Benchmark for CsUO3Cl (P21/m)

### Volume
| source | value | notes |
|---|---|---|
| measured | 22.59 Å³/atom | 296 K, diffraction |
| MACE-MPA-0 (machine-learned potential) | 23.77 Å³/atom | calculated |
| r²SCAN+rVV10 | 22.28 Å³/atom | calculated |
| DFT (PBE) | 24.24 Å³/atom | calculated |
| DFT (r2SCAN) | 23.14 Å³/atom | calculated |
| DFT (PBEsol) | 22.37 Å³/atom | calculated |